DFT results

Q: What does DFT (PBE) give for orthorhombic samarium platinum nickel phosphide (Sm₂Pt₆Ni₂P) in #38?
A: The V/N is 17 Å³ per atom.

Q: What does rev-vdW-DF2 give for trigonal GaB₃N₂P₂ in #156?
A: The V/N is 14 Å³ per atom.

Q: What does DFT (PBEsol) give for tetragonal molybdenum carbide (MoC) in #129 (10 GPa)?
A: The V/N is 10 Å³ per atom.

Task: estimate the PBE+D3(BJ) result for monoclinic TaMo₃S₅Te₃ in #6 (+1.6% uniaxial deformation along [100]).
Answer: V/N 20 Å³ per atom

Experimentally, unstrained MnSiN2 (Pna21) has a volume of 10.89 Å³/atom (diffraction).
Task: estimate the DFT (PBEsol) result for MnSiN2 in Cm (-4.5% uniaxial strain along [001]).
Answer: V/N 9 Å³ per atom

Q: What does DFT (PBE) give for trigonal HfZr₂CN₂ in #156 (2 GPa)?
A: The V/N is 12 Å³ per atom.

Q: What does PBE+D3(BJ) give for orthorhombic magnesium tin oxide (MgSnO₂) in #74?
A: The V/N is 16 Å³ per atom.

Experiment gives Li2MnO3 (C2/c) a volume of 8.30 Å³/atom (diffraction).
Task: estimate the DFT (PBEsol) result for monoclinic lithium manganese oxide (Li₂MnO₃) in #12 (remark: not the ground state).
Answer: V/N 12 Å³ per atom